crystal	symmetry	system	observed	theory	remark	result
ScSbS₃	Pnma, No. 62	(001) surface	-	r²SCAN	-	ionization energy 5.57 eV
Tl₂Pb₂Cu₂GeSiO₈	P2₁, No. 4	-	-	r2SCAN+U	-	formation energy -1.53 eV/atom
Zn₂TaN₃	Cmc2₁, No. 36	-	-	HSE06	-	lattice thermal conductivity in its best direction at 300 K by the Boltzmann equation in HSE06 24.01 W/(m K)
HgCl₂	Pnnm, No. 58	(021) surface	-	r²SCAN	-	surface energy 0.07 J/m2
Mn₃Fe₂Ge₃	P6₃/mcm, No. 193	-	-	r2SCAN, for the best-conducting or the mean polarisation	above a zero of ε1 at 1.07 eV that is too damped to count	energy of the lowest plasmon for the best-conducting or the mean polarisation 18.46 eV
NF₃	Fd3̄, No. 203	-	-	rev-vdW-DF2	-	volume 18.4 Å³/atom
HgCdSeS	R3m, No. 160	-	-	HSEsol	-	net magnetic moment 0.00 μB/atom
PbTiO3	P4122	-	PbTiO3 (P4mm): volume 12.67 Å³/atom (158 K, diffraction)	HSE06	-	volume 12.4 Å³/atom
ZnCoCr₄O₈	F4̄3m, No. 216	temperature: 300	-	r2SCAN+U	-	share of the heat-carrying phonons' scattering that is by four-phonon collisions at 300 K by the Boltzmann equation in r2SCAN+U 4.0 %; free path beyond which half of the heat is carried at 300 K by the Boltzmann equation in r2SCAN+U 236.9 nm
NaI	P6₃/mmc, No. 194	no spin	NaI (Fm-3m): volume 33.90 Å³/atom (diffraction)	r²SCAN	-	volume 41.1 Å³/atom
SrCaMn₂Bi₂H₂	P3m1, No. 156	-	-	HSE06	-	net magnetic moment 0.00 μB/atom
Gd₂Ir₃Zn	R3̄m, No. 166	(213̄1) surface	-	r²SCAN	-	work function 3.51 eV
NdOF	Pnma	-	-	r2SCAN+rVV10	-	shear modulus 51 GPa; Young's modulus 136 GPa
Cu3TaTe4	P-42m	temperature: 600, bands: hse06, carriers: holes, doping: 19	-	phonons at Γ and the response to a field (r2SCAN+rVV10)	-	static permittivity, as AMSET was given it 13.4; polar phonon's effective energy 7 meV
Cu2SCl	P-4m2	(102) surface	-	r²SCAN	-	surface energy 0.37 J/m2
TiFe₄Co₂Al₂Si₃	P3̄m1, No. 164	(112̄0) surface, no spin	-	r²SCAN	-	surface energy 2.47 J/m2
CuSe	F4̄3m, No. 216	-	CuSe (P63/mmc): volume 19.31 Å³/atom (diffraction)	r²SCAN	-	volume 20.1 Å³/atom
NaLiYScSeS₃	R3m, No. 160	-	-	r²SCAN	-	electronic permittivity 5.63; lowest optical vibration at Γ 33 cm⁻¹; highest vibration at Γ, with the longitudinal shift 362 cm⁻¹
ZnGe₄P₂	I4₁/amd, No. 141	-	-	r2SCAN+rVV10	-	formation energy -0.12 eV/atom
ZnGa₂GeN₄	Pmn2₁, No. 31	temperature: 300, grain: 20	-	Boltzmann equation in PET-MAD, on a structure that the potential relaxed and DFT didn't	-	mean lattice thermal conductivity at 300 K by the Boltzmann equation in a learned potential 92.29 W/(m K); lattice thermal conductivity in its best direction at 300 K by the Boltzmann equation in a learned potential 94.85 W/(m K); lattice thermal conductivity in its worst direction at 300 K by the Boltzmann equation in a learned potential 88.84 W/(m K); ratio of the best direction's lattice thermal conductivity to the worst's at 300 K by the Boltzmann equation in a learned potential 1.07; mean lattice thermal conductivity with one isotope of each element at 300 K by the Boltzmann equation in a learned potential 101.47 W/(m K); mean width of the phonons, as a share of their frequency, at 300 K by the Boltzmann equation in a learned potential 0.45 %
CdGaAlSiAs4	I-4	-	-	r2SCANh	-	volume 23.2 Å³/atom
ZnBeS2	I-42d	-	-	r²SCAN	-	formation energy -1.09 eV/atom
NiGe	Cmcm	-	-	r²SCAN	-	shear modulus 43 GPa; Young's modulus 118 GPa
InHf2O4N	Cmcm	wavelength: 248, thickness: 2000, diameter: 50, bias: 3, gap: HSE06, bands: semilocal	-	HSE06, with r2SCAN's spin-orbit correction	-	calculated band gap in the photodiode 4.33 eV